Calculated properties

Ca1 Cu2 Mg2 (I4/mmm) | MS1 | formation energy from the elements -0.09 eV atom⁻¹
Cu1 Hf1 Ir1 (Cmcm) | r2SCAN meta-GGA | volume per atom 16.1 Å3/atom
Ga2 Mg6 N1 (Fm-3m) | r2SCAN-L | volume per atom 17.2 Å3/atom
Be1 Hg3 S2 Se2 (Fmm2), -1% biaxial strain in the (001) plane | GGA-PBEsol | lowest zone-centre optic mode frequency (negative when imaginary) 22.88 cm-1
TiAl3-type TaPd3, +3% biaxial strain in the (001) plane, other dimensions held | TM | N(E) within ~0.2 eV of E_F 0.391 states/eV per atom | average Fermi velocity 4.983 10⁵ m/s | E_strain 40.65 meV per atom | average in-plane stress (σ_xx + σ_yy)/2 (tensile > 0) 13.45 GPa
Au1 Sn2 (Pnnm) | HISS+SOC | volume per atom 24.7 Å3/atom; vs experiment: Au1 Sn2 (Pbca): volume 23.72 Å³/atom (diffraction)
As1 La2 Pd2 Sn1 (P-6m2) | r2SCAN meta-GGA | density 7.767 g/cc | avg. NN distance r_NN 2.814 Å | lattice parameter a 4.495 Å | cell length c 8.360 Å | mean Sn-site bond distance (CN = 3) 2.595 Å
Mg2RuPtCu4 (I4/mmm) | WC | magnetic moment per atom 0.00 μ_B/atom
F1 Ir1 S1 (P3m1) | PBEsol+D3(BJ)-ATM+SOC | volume per atom 14.8 Å3/atom
H1 In1 O3 Sr2 (I4mm) | DFT-LDA | computed direct band gap 3.043 eV
Ga2 La1 (P6/mmm) | GGA-PBEsol | volume per atom 23.1 Å3/atom; vs experiment: volume 23.71 Å³/atom (diffraction)
Ca1 Mo1 O6 Pb2 (C2/m) | SevenNet-0+D3(BJ) (machine-learned potential) | Hill-averaged shear modulus G_H 33.19 GPa | VRH Young's modulus 89.65 GPa | Poisson's ratio ν_H in the Hill approximation 0.351 | v_L (polycrystal) 4.407 km/s | transverse sound velocity v_t of the polycrystalline aggregate 2.113 km/s | θ_D from elastic constants 290.5 K
Nb1 Ni1 Pt1 (C2/c) | DFT-LDA | N(E) within ~0.4 eV of E_F 0.684 states/eV per atom
Rh5 Sn3 (Cmmm) | PET-OMat-S (machine-learned potential) | formation energy from the elements -0.37 eV atom⁻¹
Al1 As1 Ga2 P2 (Imm2), +2% biaxial strain in the (010) plane | HSE12 | computed energy band gap 2.33 eV
Cu1 Ga1 Ir1 Pd1 (F-43m), +2% biaxial strain in the (001) plane, other dimensions held | PET-MAD-S 1.6 (machine-learned potential) | E_strain 13.70 meV per atom | average in-plane stress (σ_xx + σ_yy)/2 (tensile > 0) 7.814 GPa
CaTa2O6 (C2/m) | DFT-LDA | computed direct band gap 4.175 eV
Cu4 S3 Se5 Si2 Zn2 (P1), +6.75% shear strain between [001] and [100] | GW (G₀W₀@HSE06) | computed energy band gap 2.14 eV
Ga1 In4 N6 Sc1 (C2/m) | PET-OMAD-S (machine-learned potential) | volume per atom 11.9 Å3/atom
Bi1 Ca2 Nb1 O6 (C2/m) | r2SCAN meta-GGA | formation energy from the elements -2.70 eV atom⁻¹
Cd1 Mg2 O8 Ti2 Zn1 (Imm2) | GGA-PBEsol | harmonic average of the effective mass of holes over crystal directions 0.910 m₀ | Hill-averaged shear modulus G_H 58.14 GPa | VRH Young's modulus 155.0 GPa | Poisson's ratio ν_H in the Hill approximation 0.334 | v_L (polycrystal) 6.981 km/s
Al2 In1 Ti3 (P4/mmm) | PET-OMAD-S (machine-learned potential) | Hill-averaged shear modulus G_H 56.71 GPa | VRH Young's modulus 144.6 GPa | elastic stiffness coefficient c11 179.1 GPa | elastic stiffness coefficient c12 58.72 GPa | elastic stiffness coefficient c13 86.38 GPa | elastic stiffness coefficient c33 143.5 GPa
Hf1 N4 Ta4 Zr3 (I4mm) | GGA-PBEsol | computed energy band gap 0.00 eV
Al4 Co1 Ru2 (R-3m), -2% uniaxial strain along [11-20] | r2SCAN meta-GGA | cell length c 20.03 Å | density 6.246 g/cc | avg. NN distance r_NN 2.499 Å | minimum first-shell distance around Co 2.515 Å | longest center-to-vertex distance in the Co coordination polyhedron 2.565 Å | mean lateral strain ε_lat 0.650 %
Mg1 Pt1 Sb1 Zn1 (F-43m), on the lattice of LiMgPtSb | N12-SX | computed energy band gap 0.00 eV
Ca2Pd2In (Immm) | DFT-LDA | computed energy band gap 0.00 eV
Cu2 Li1 S4 V1 (P-42m) | HLE16 | electron effective mass m* 3.51 m₀
Cd1 F6 Sr1 Zn1 (P312), +2% biaxial strain in the (0001) plane, other dimensions held | r2SCAN meta-GGA | avg. NN distance r_NN 2.127 Å | minimum first-shell distance around F 2.059 Å | longest center-to-vertex distance in the F coordination polyhedron 2.484 Å
Bi4 S7 Sn1 (P-3m1), -2.4% uniaxial strain along [11-20] | r2SCAN+rVV10 | mean lateral strain ε_lat 0.805 %
Ba1 Eu4 Na1 (P4/mmm) | GGA-PBEsol | magnetic moment per atom 5.16 μ_B/atom
Ag1 Zn1 Zr1 (P4/nmm) | r2SCAN meta-GGA | 300 K lattice-scattering resistivity in the basal plane 33.09 micro-ohm cm | phonon contribution to the c-axis resistivity at 300 K 38.11 micro-ohm cm | λ_ep 0.627 | mean free path of electrons at 300 K 3.994 nm
Ti3Ag (Pm-3n) | r2SCAN meta-GGA (remark: without LO-TO splitting) | highest phonon wavenumber at q = 0 (without LO–TO splitting) 301 cm-1